Simulation summary

According to DFT-r2SCAN, Pd4AuSn (space group C2) has a volume of 16.1 Å³/atom.
According to DFT (LDA), Rb2NaLiTe2 (space group P-4m2) has a theoretical smallest direct gap of 2.003 eV.
According to DFT-PBEsol, Ca$_{2}$CdTe$_{3}$ (space group P-3m1) has a lowest optical phonon at the zone centre (negative if imaginary) of 56.26 cm⁻¹, a mean electronic relative permittivity of 8.604 and a long-wavelength refractive index (mean over directions) of 2.933.
According to rVV10, S$_{2}$Se$_{4}$SnZr$_{2}$ (space group P3m1) has a lowest optical phonon at the zone centre (negative if imaginary) of 21.37 cm⁻¹.
According to r2SCAN+D3(BJ), AgCu (space group Pmmn) (remark: doubtful: it includes the strain energy of another functional's geometry) has an energy of formation of 0.14 eV/atom.
At the MS0 level, AlNbRu$_{2}$ (space group Fm-3m) (+1.5% biaxial strain in the (001) plane) shows a volume of 14.8 Å³/atom. Experimentally, unstrained AlNbRu2 (Fm-3m) has a volume of 14.43 Å³/atom (diffraction).
According to HSE06+D3(BJ), S$_{2}$SnTe$_{2}$Ti (space group P3m1) has a volume of 23.4 Å³/atom.
According to r2SCAN+rVV10, BaMg$_{2}$PtSi (space group I4mm) has a density of states within about 0.2 eV of the Fermi level of 0.400 states/eV per atom.
At the DFT-PBEsol level, HfMo$_{2}$Zr (space group P4/mmm) (remark: without LO-TO splitting) shows a top optical phonon of 206 cm-1.
According to DFT-r2SCAN, FeGa$_{12}$Ru$_{3}$ (space group Amm2) (+3.6% biaxial strain in the (001) plane) has an energy relative to the unstrained cell of 30.30 meV/atom and a mean in-plane stress, positive in tension of 7.462 GPa.
According to DFT-PBEsol, CsNa$_{2}$RbS$_{2}$ (space group P4mm) has a lowest optical phonon at the zone centre (negative if imaginary) of 58.51 cm⁻¹, a mean electronic relative permittivity of 3.851, a long-wavelength refractive index (mean over directions) of 1.962 and a birefringence (extraordinary less ordinary index) of 0.007.
At the AM05 level, AlBGaP$_{3}$ (space group P3m1) (+1.5% biaxial strain in the (0001) plane) shows a volume of 17.7 Å³/atom.
According to DFT-PBEsol, As$_{2}$BaCu (space group Cmcm) (-0.5% biaxial strain in the (001) plane) has a lowest optical phonon at the zone centre (negative if imaginary) of 76.37 cm⁻¹.
According to DFT-r2SCAN, HfNiP (space group P-6m2) (+2.4% biaxial strain in the (0001) plane, other dimensions held) has a density of states within about 0.2 eV of the Fermi level of 0.540 states/eV per atom, a mean Fermi velocity of 4.206 10⁵ m/s, an energy relative to the unstrained cell of 25.51 meV/atom and a mean in-plane stress, positive in tension of 11.16 GPa.
According to BLYP, ORb (space group Immm) has a volume of 24.4 Å³/atom.
At the DFT-r2SCAN level, Ga$_{2}$La$_{2}$SeTe$_{3}$ (space group Pm) shows a theoretical band gap of 0.84 eV.
At the DFT-HSE06 level, TaW4N5 (space group Amm2) shows an energy of formation of -0.27 eV/atom.
At the DFT (LDA) level, WSnS2Se2 (space group P-6m2) shows a lowest optical phonon at the zone centre (negative if imaginary) of 15.26 cm⁻¹.
At the DFT-r2SCAN level, Cu$_{5}$TeY (space group P4/mmm) shows a density of 7.252 g/cm³, a lattice constant a of 3.958 Å, a lattice constant c of 7.806 Å and a mean distance from the Cu site to its first shell of neighbours of 2.806 Å.
At the r2SCAN-L level, fct FePt (+3% uniaxial strain along [100]) shows a volume of 14.2 Å³/atom. In experiments on unstrained FePt (P4/mmm), the volume is 13.80 Å³/atom (diffraction).
At the PET-MAD-S 1.6 (machine-learned potential) level, B$_{3}$Ga$_{5}$P$_{8}$ (space group R3m) (remark: without LO-TO splitting) shows a top optical phonon of 721 cm-1.
At the DFT-HSE06 level, CuP$_{2}$Sn (space group I-42d) shows a theoretical band gap of 0.00 eV.
According to DFT-r2SCAN, GaLa$_{3}$Sn$_{2}$ (space group P-3m1) has a theoretical band gap of 0.00 eV.
According to TM, AuNi$_{2}$PdSn$_{8}$ (space group I4/mmm) has a density of states within about 0.4 eV of the Fermi level of 0.419 states/eV per atom and an energy of mixing from PdNiSn4 and AuNiSn4 in the P4/mmm structure of 0.981 meV/atom.